Task: estimate the DFT-PBEsol result for NbZrO4 [P-4m2].
Answer: lattice parameter a 3.558 angstrom, unit-cell edge length c 5.060 angstrom, ρ 6.430 g/cm³, average nearest-neighbor distance ⟨d_NN⟩ 2.058 angstrom, minimum distance from Zr to its nearest neighbors 2.074 angstrom and maximum first-shell Zr–neighbour separation r_max 2.074 angstrom

Q: What does DFT-PBEsol give for W2MoSi6 [C222] (-1.2% biaxial strain in the (100) plane)?
A: The lattice parameter a is 4.604 angstrom, the b is 7.838 angstrom, the unit-cell edge length c is 6.514 angstrom, the ρ is 8.931 g/cm³, the average nearest-neighbor distance ⟨d_NN⟩ is 2.533 angstrom and the minimum distance from Si to its nearest neighbors is 2.527 angstrom.

Q: What does PBE+U give for CrSnNbO6 [R3]?
A: The lattice parameter a is 10.28 angstrom and the unit-cell edge length c is 12.09 angstrom.

Task: estimate the PBE+U result for LiNiTiO4 [C2/c].
Answer: lattice parameter a 8.256 angstrom, b 8.081 angstrom, unit-cell edge length c 5.983 angstrom and β (conventional cell) 133.5 degrees

Q: What does DFT-PBE give for PdNi3Si2 [P-3m1] (at 6 GPa)?
A: The lattice parameter a is 3.923 angstrom, the unit-cell edge length c is 5.213 angstrom, the ρ is 8.093 g/cm³, the average nearest-neighbor distance ⟨d_NN⟩ is 2.371 angstrom, the minimum distance from Si to its nearest neighbors is 2.266 angstrom and the maximum first-shell Si–neighbour separation r_max is 2.806 angstrom.

Task: estimate the DFT-r2SCAN result for AuAgTe4 [P2/c].
Answer: lattice parameter a 9.010 angstrom, b 4.618 angstrom, unit-cell edge length c 10.24 angstrom, ρ 7.661 g/cm³, average nearest-neighbor distance ⟨d_NN⟩ 2.711 angstrom and β (conventional cell) 124.0 degrees
Experiment gives AuAgTe4 (P2/c) b = 4.478 Å (X-ray structure refinement, on the paper's own axes) and a density of 8.16 g/cm³ (sylvanite, from specific gravity).

Q: What does DFT-r2SCAN give for Sc2LuAlO6 [P-6m2] (at 1.5 GPa)?
A: The lattice parameter a is 3.414 angstrom, the unit-cell edge length c is 11.74 angstrom, the ρ is 5.437 g/cm³, the average nearest-neighbor distance ⟨d_NN⟩ is 2.002 angstrom, the minimum distance from Al to its nearest neighbors is 1.794 angstrom and the maximum first-shell Al–neighbour separation r_max is 1.971 angstrom.

Q: What does PBE+U give for MnFeF4 [P-4m2]?
A: The lattice parameter a is 3.689 angstrom and the unit-cell edge length c is 5.331 angstrom.